Simulation summary

We ran r²SCAN+rVV10, harmonic on cubic perovskite lanthanum titanium trioxide and found that its r2SCAN wavenumber of the lowest Γ-point optical phonon (negative when imaginary) is 89 1/cm, its highest Γ-point phonon frequency without LO-TO splitting (r2SCAN) is 639 1/cm, its lowest cell-doubling phonon frequency (r2SCAN, negative if imaginary) is -146 1/cm, its largest-magnitude imaginary frequency in the r2SCAN phonon spectrum (shown as negative, 0 if none) is -146 1/cm and its maximum phonon frequency (r2SCAN) is 760 1/cm. Experimentally, LaTiO3 (Pnma) has a highest zone-centre phonon of 655 cm⁻¹ (300 K, polarized micro-Raman).
When Hf4GaAlC2 (space group P-6m2, hexagonal) is calculated with LDA, the D_calc is 11.03 g cm⁻³, the decomposition energy (negative if stable) is 13 meV/atom and the D(EF) is 0.28 per eV per atom.
When Sr3BiN(10-10) (space group P6_3/mmc, hexagonal) is calculated with r2SCAN, the ionization potential (IP) is 3.40 eV.
We ran a search for surface states (r²SCAN) on AgMgGaSe3 (space group Cm) and found that its surface band gap (semilocal DFT) is 0.72 eV.
We ran PBEsol on cupric chromate (CuCrO4) (space group Cmcm, orthorhombic) and found that its formation energy from the elements is -1.35 eV atom⁻¹.
We ran HSE06 on Bi2OSe2 (space group P4/nmm, tetragonal) and found that its theoretical band-gap energy is 1.12 eV.
We ran HSE06 on LuCuS2 (space group P3m1) and found that its formation energy of the most stable exchange antisite pair is 1.97 eV.
We ran r2SCAN on Ti2W(0001) (space group P-3m1, trigonal) and found that its vacuum work function is 3.42 eV.
When Ge3Te4 (space group R-3m, rhombohedral) is calculated with r²SCAN+rVV10, the formation energy from the elements is -0.03 eV atom⁻¹.
When MnTa2Te6 (space group C2/m, monoclinic) is calculated with r²SCAN+rVV10, the D_calc is 8.17 g cm⁻³, the decomposition energy (negative if stable) is 20 meV/atom, the energy of cohesion is 4.31 eV atom⁻¹ and the D(EF) is 0.41 per eV per atom.
When BaSrZnP2(130) (space group Cmc2_1, orthorhombic) is calculated with r²SCAN+rVV10, the semilocal electron affinity χ = E_vac − EC is 1.85 eV and the depth of the valence band maximum below the vacuum level in semilocal DFT is 2.75 eV.
When matlockite-type BaClF (space group P4/nmm) is calculated with r2SCAN, the incompressibility is 47 GPa. When BaClF (P4/nmm) is measured, the bulk modulus is 45 GPa (powder, high-pressure X-ray diffraction).
We ran HSE06 on Ti2SnO6 (space group P-31m) and found that its theoretical minimum direct band gap is 4.03 eV, its theoretical Eg^SOC is 3.53 eV, its D_calc is 5.37 g cm⁻³ and its decomposition energy (negative if stable) is 61 meV/atom.
We ran DD-RSH-CAM with spin-orbit coupling on Rb3GeTe3 (space group C2/c) and found that its theoretical band-gap energy is 2.51 eV.
We ran r2SCAN on Ca2AuZn5(100) (space group Cmcm, orthorhombic) and found that its vacuum work function is 3.78 eV.
We ran r2SCAN on LaMo2SbO9 (space group C2/c) and found that its crystal elongation from the Wulff construction is 1.4, its Wulff shape flatness is 1.05, its area fraction of the dominant facet family in the Wulff shape is 31 %, its mean surface energy of the equilibrium morphology is 0.43 J/m², its E_form (5 nm NP) is -2.329 eV atom⁻¹ and its Wulff shape sphericity Ψ is 0.88.
When cadmium telluromolybdate (CdMoTeO6) (space group P-42_1m, tetragonal) is calculated with r²SCAN+U+rVV10, the G is 26 GPa and the elastic modulus is 70 GPa.
When Ca2TiIrO6 (space group P2_1/c, monoclinic) is calculated with r2SCAN, the G is 88 GPa and the elastic modulus is 230 GPa.
When interstitial He (He(i)) in La2Pd7Al12 (space group P-6, hexagonal) is calculated with r2SCAN (remark: in a cell of 42 atoms), the binding energy Eb of one inserted He atom is -1.78 eV and the relaxation volume Ω_rel of an interstitial helium atom is 4.0 Å3.
When Sn-site Ga (GaSn) in Mg2SnGeP4 (space group I-4, tetragonal) is calculated with the study of a defect (r²SCAN, against HSE06's band edges), the ΔEf of the defect at midgap under optimal growth conditions for its formation is 0.49 eV and the E_form (lowest-energy defect site, midgap EF, growth conditions favouring the defect) is 0.49 eV.
We ran r2SCAN on NaGdI4 (space group P2/c) and found that its G is 7 GPa and its elastic modulus is 17 GPa.
When magnesium dicarbide (MgC2) (space group P4_2/mnm, tetragonal) is calculated with r2SCAN, the average volume per atom is 12.7 Å3/atom.
We ran r²SCAN, against HSE06's band edges on interstitial P (P(i)) in Cu2CdSiS4 (space group Pmn2_1, orthorhombic) and found that its donor energy level below the bottom of the conduction band is 1.87 eV, its acceptor ionization energy is 1.52 eV and its energy separation between the deepest defect level and the nearest band edge is 0.82 eV.
When HoPtGa (space group Pnma, orthorhombic) is calculated with r2SCAN, the D_calc is 12.44 g cm⁻³, the decomposition energy (negative if stable) is -70 meV/atom and the D(EF) is 0.48 per eV per atom.
When a neutral Ag monovacancy (VAg) in AgScSeS (space group R3m, rhombohedral) (Ag-rich) is calculated with r²SCAN+rVV10, the E_form is 0.59 eV.
We ran r2SCAN on Zr2Au (space group I4/mmm) and found that its incompressibility is 128 GPa.
When NiBe3(112) (space group I4/mmm, tetragonal) is calculated with RPBE, the adsorption energy of atomic hydrogen at the GGA-RPBE level is -0.60 eV, the adsorption energy of OH calculated with the RPBE functional is -1.36 eV and the energy of adsorption of H minus that of OH using the Hammer–Hansen–Nørskov revised PBE (RPBE) functional is 0.76 eV.
We ran r2SCAN on Mn2V3O8 (space group P6_3mc, hexagonal) and found that its formation energy from the elements is -2.44 eV atom⁻¹.
We ran r2SCAN on AgAl3As2Te2 (space group P-4m2, tetragonal) and found that its formation energy of the most stable exchange antisite pair is 0.95 eV.
When interstitial Fe (Fe(i)) in B20 ruthenium monosilicide is calculated with the study of a defect (r²SCAN, against HSE06's band edges), the ΔEf of the defect at midgap under optimal growth conditions for its formation is 4.22 eV and the energy to form the interstitial from its elemental reservoir at a mid-gap Fermi level is 4.18 eV.
When Mn17Fe12 (space group I-43m) is calculated with r2SCAN, the D_calc is 6.99 g cm⁻³, the decomposition energy (negative if stable) is 112 meV/atom, the energy of cohesion is 3.71 eV atom⁻¹ and the D(EF) is 0.57 per eV per atom.
We ran r²SCAN, calibrated on monoclinic barium iridium trioxide (space group C2/m, monoclinic) (element: Ir) and found that its ¹⁹³Ir isomer shift is -1.06 mm/s.